Computed values

Crystal & Symmetry & System & Functional & Remark & Result & measured \\
\hline
Ag6Ti2MnF18 & P-3m1, trigonal & - & PBE+U & - & ΔHf -2.4 eV atom⁻¹ & - \\
LaYAl2O6 & I-42m & +2.4% biaxial strain in the (001) plane, other dimensions held & GGA-PBEsol & - & effective mass of electrons 0.67 m₀ & - \\
Ge3Sn3N8 & P-6, hexagonal & - & DFT-LDA & doubtful & reciprocal of the direction-averaged inverse hole effective mass 2.577 m₀ & - \\
Na2YAuCl6 & Fm-3m, cubic & - & GGA-PBE & - & cell volume per atom 30 Å3/atom & - \\
beta-Sn3N4 & P63/m & - & GGA-PBEsol & - & bulk modulus B0 115 GPa & Sn3N4 (Fd-3m): bulk modulus 158 GPa (powder, high-pressure X-ray diffraction in argon) \\
K2TaVO6 & Amm2, orthorhombic & (001) biaxial strain, ε = -0.75% & GGA-PBEsol & - & cell volume per atom 12 Å3/atom & - \\
AgBF4 (silver tetrafluoroborate) & Cmcm, orthorhombic & - & r2SCAN meta-GGA & - & cell volume per atom 13 Å3/atom & AgBF4 (Pnma): volume 12.09 Å³/atom (diffraction) \\
Ti3VO8 & Cmmm, orthorhombic & (001) biaxial strain, ε = +2.4% & GGA-PBEsol & - & lattice parameter a 6.616 Å; b 6.649 Å; c lattice constant 5.745 Å; density 4.239 g/cm^3; average nearest-neighbor distance 1.924 Å; shortest bond length from V to its first coordination sphere 1.901 Å & - \\
RuCo2NiSi8 & C2/m, monoclinic & (100) biaxial strain, ε = -1% & r2SCAN meta-GGA & - & longest center-to-vertex distance in the Co coordination polyhedron 2.320 Å; strain along the (100) plane normal 0.961 % & - \\
β′-AuZn & - & (001)-plane biaxial strain: +2%, cell clamped out of plane & PET-MAD-S 1.6 (machine-learned potential) & without LO-TO splitting & highest phonon wavenumber at q = 0 (without LO–TO splitting) 115 cm⁻¹ & - \\
Fe2PBi & P-6m2, hexagonal & external pressure of 2.5 GPa & GGA-PBEsol & - & total magnetic moment per atom 0.5 μB/atom & - \\
Mn3CoB4 & Pm, monoclinic & - & r2SCAN meta-GGA & - & density of states N(E) averaged over approximately EF ± 0.2 eV 0.319 states/eV per atom; near-EF spin polarization -43.98 %; largest local spin magnetic moment μ_spin 2.273 μ_B & - \\
YSc2InN4 & I-4m2, tetragonal & ε_[110] = -1%, uniaxial & GGA-PBEsol & - & lattice parameter a 4.609 Å; c lattice constant 9.266 Å; density 5.899 g/cm^3; average nearest-neighbor distance 2.241 Å; shortest bond length from Y to its first coordination sphere 2.307 Å; longest center-to-vertex distance in the Y coordination polyhedron 2.395 Å & - \\
SnPtS2Se2 & Pm, monoclinic & - & PBE+D3(BJ) & doubtful: the gap is so narrow that the bands may be inverted & effective mass of electrons 0.63 m₀ & - \\
PbHf2SiO8 & P3m1 & - & GGA-PBE & doubtful: it includes the strain energy of another functional's geometry & ΔHf -2.5 eV atom⁻¹ & - \\
GeSiN2O & P21 & - & GGA-PBE & - & calculated band gap 3.6 eV & - \\
cubic perovskite lanthanum aluminate & - & (111) biaxial strain, ε = +2% & GGA-PBEsol & - & cell volume per atom 11 Å3/atom & unstrained LaAlO3 (Pm-3m): volume 11.11 Å³/atom (diffraction) \\
In2TeS & Fmmm & +2% biaxial strain in the (100) plane & r2SCAN meta-GGA & - & longest center-to-vertex distance in the S coordination polyhedron 2.504 Å; strain along the (100) plane normal -0.784 % & - \\
InBSb2 & R3m, rhombohedral & - & MACE-MPA-0 (machine-learned potential) & without LO-TO splitting & highest phonon wavenumber at q = 0 (without LO–TO splitting) 459 cm⁻¹ & - \\
rutile titanium dioxide & - & ε_[001] = -2%, uniaxial & MACE-MPA-0 (machine-learned potential) & - & lowest Γ-point phonon frequency excluding acoustic modes (imaginary reported as negative) 22.89 cm⁻¹ & - \\
Pb2SbVO6 & Amm2, orthorhombic & - & WC & - & total magnetic moment per atom 0.1 μB/atom & - \\
4H-germanium carbide & - & (0001) biaxial strain, ε = +1% & GW (G0W0@PBE) & - & calculated band gap 2.8 eV & - \\
VW2Mo3C6 & P3m1, trigonal & - & GGA-PBEsol & - & density of states N(E) averaged over approximately EF ± 0.4 eV 0.321 states/eV per atom & - \\
HfTi2VO8 & Pm, monoclinic & - & GGA-PBEsol & - & cell volume per atom 11 Å3/atom & - \\
HfGeSi4O12 & C2, monoclinic & - & GGA-PBEsol & - & cell volume per atom 14 Å3/atom & - \\
AlB3N4 & Imm2, orthorhombic & external pressure of 1 GPa & DFT-LDA & doubtful & reciprocal of the direction-averaged inverse hole effective mass 1.121 m₀ & - \\
Cs2LiVS4 & Fddd, orthorhombic & +2.4% [010] uniaxial strain, lateral dimensions fixed & GLLB-SC & - & effective mass of electrons 1.86 m₀ & - \\
MgZn4O5 & Cm, monoclinic & (100) biaxial strain, ε = -3.6% & GGA-PBE & - & cell volume per atom 12 Å3/atom & - \\
In4Ga4SSe7 & Pm, monoclinic & - & rev-vdW-DF2 & - & effective mass of electrons 0.08 m₀ & - \\
Pb2ZnSe2Te & Immm, orthorhombic & - & GGA-PBE & doubtful & density of states N(E) averaged over approximately EF ± 0.2 eV 0.094 states/eV per atom & - \\
Cu2ZnGeTe4 & I-42m, tetragonal & - & r2SCAN meta-GGA & - & cell volume per atom 27 Å3/atom & - \\
CdCl2-type cadmium bromide & R-3m, rhombohedral & - & PBE+D3(BJ) & - & density 5.187 g/cm^3; average nearest-neighbor distance 2.798 Å; lattice parameter a 4.001 Å; c lattice constant 18.86 Å; average distance from the Br site to its 3 nearest neighbors 2.798 Å & density 5.19 g/cm³ (298 K), a = 3.95 Å \\